DFT results

When SiGeC2 [P-6m2] (-2.25% biaxial strain in the (10-10) plane) is calculated with GFN1-xTB (tight binding), the calculated direct gap E_g,dir is 2.164 eV.

We ran PBEsol on orthorhombic SnGeO4 [Cmmm] and found that its calculated direct gap E_g,dir is 0.929 eV.

When trigonal MgAl2SiO6 [P-3m1] ((0001) in-plane biaxial strain of +1.5%) is calculated with PBEsol+D3(BJ), the calculated direct gap E_g,dir is 1.119 eV.

We ran GW (G₀W₀@PBE) on tetragonal Zn2TeSe [P-4m2] ((100) in-plane biaxial strain of +1%) and found that its calculated direct gap E_g,dir is 1.497 eV. When unstrained ZnSe0.5Te0.5 (alloy, F-43m) is measured, the band gap is 2.3 eV.

When rock-salt calcium telluride [Fm-3m] (at p = 0.5 GPa) is calculated with HSE06+D3(BJ), the calculated direct gap E_g,dir is 3.565 eV.

We ran LDA on trigonal WMoS2Se2 [P3m1] (+1% uniaxial deformation along [11-20]) and found that its calculated direct gap E_g,dir is 1.401 eV. Experimentally, WMoS2Se2 (alloy, P63/mmc) has an optical gap of 1.74 eV (nanostructure, UV-Vis absorbance).

We ran PBE on corundum-type gallium oxide and found that its calculated direct gap E_g,dir is 2.929 eV. When it is measured, the smallest direct gap is 5.32 eV (corundum).

When rhombohedral NaLiTa2O6 [R3] is calculated with HSE06@PBE, the calculated direct gap E_g,dir is 6.482 eV.

When rhombohedral Cs2LiInCl6 [R-3m] is calculated with HSE06, the calculated direct gap E_g,dir is 4.906 eV.

We ran PBE0@PBE on tetragonal Cs2HgO2 [I4/mmm] and found that its calculated direct gap E_g,dir is 4.348 eV.

We ran LDA on wurtzite GaN [P63mc] (+1% biaxial strain in the (0001) plane) and found that its calculated direct gap E_g,dir is 1.851 eV. As measured, unstrained GaN (wurtzite, P63mc) has a band gap of 3.5 eV (300 K).

We ran HSE06@PBE on a 2D form of Ge2SSe (ε_biax = +2% in plane) and found that its calculated direct gap E_g,dir is 1.695 eV.

When monoclinic MgZnAl4O8 [Cm] ((001) in-plane biaxial strain of +0.75%) is calculated with r2SCAN, the calculated direct gap E_g,dir is 4.049 eV.

When β-silicon nitride (+2.4% uniaxial deformation along [1-100]) is calculated with HSE06@PBE, the calculated direct gap E_g,dir is 5.992 eV. As measured, unstrained Si3N4 (γ, spinel, Fd-3m) has a band gap of 5.05 eV.

We ran HSE06@PBE on a 2D form of HfSSe (ε_biax = +1.6% in plane) and found that its calculated direct gap E_g,dir is 1.907 eV.

When orthorhombic Ga3PAs2 [Imm2] is calculated with PBE, the calculated direct gap E_g,dir is 0.913 eV.

We ran HSE06@PBE on tetragonal BaPbSn2O6 [P4/mmm] and found that its calculated direct gap E_g,dir is 2.885 eV.

We ran WC on HfTiO4 [P-4m2] and found that its calculated direct gap E_g,dir is 2.413 eV.

We ran LDA on W2SeTe3 [P3m1] and found that its calculated direct gap E_g,dir is 0.878 eV.

When orthorhombic Li2AgCl3 [Immm] ((100) in-plane biaxial strain of +1.6%) is calculated with PBE, the calculated direct gap E_g,dir is 3.541 eV.

When a 2D form of gallium(II) sulfide (ε_biax = +1.2% in plane) is calculated with HSEsol, the calculated direct gap E_g,dir is 3.069 eV.

When monoclinic titanium orthosilicate [C2] (+1.5% uniaxial deformation along [001]) is calculated with HSEsol, the calculated direct gap E_g,dir is 5.379 eV.

We ran PBEsol on CsPbCl3 [R3m] (+1% biaxial strain in the (0001) plane) and found that its calculated direct gap E_g,dir is 1.798 eV.

We ran LDA on NiPS3 [C2/m] (remark: doubtful: the gap is so narrow that the bands may be crossed or inverted) and found that its calculated direct gap E_g,dir is 0.371 eV. In the lab, it shows a band gap of 1.8 eV (monoclinic layered, single crystal, spectroscopic ellipsometry).

We ran HSE06 on CdHgZnSe3 [P3m1] (on the lattice of CdHgZnS3) and found that its calculated direct gap E_g,dir is 1.173 eV.

We ran GFN1-xTB (tight binding) on a 2D form of ZrSSe (ε_biax = -1.5% in plane) and found that its calculated direct gap E_g,dir is 0.735 eV.

When trigonal Zn3SSe2 [P3m1] ([1-100] axis strained by +1%, remaining dimensions unchanged) is calculated with GW (G₀W₀@PBE), the calculated direct gap E_g,dir is 2.325 eV.

When tetragonal Au8O3S [P-42m] is calculated with HSE06@PBE, the calculated direct gap E_g,dir is 1.457 eV.

We ran PBEsol on tetragonal SnSrHf2O6 [P4/mmm] and found that its calculated direct gap E_g,dir is 2.810 eV.

When YAlO3 [C2/m] is calculated with PBE0@PBE, the calculated direct gap E_g,dir is 6.728 eV.

We ran PBEsol on monoclinic InGa2N3 [Cm] and found that its calculated direct gap E_g,dir is 0.727 eV.

When CuAu-ordered Ga2AsSb is calculated with r²SCAN+SOC (remark: doubtful: the gap is so narrow that the bands may be crossed or inverted), the calculated direct gap E_g,dir is 0.081 eV. In the lab, GaAs0.5Sb0.5 (alloy, F-43m) shows a band gap of 0.81 eV.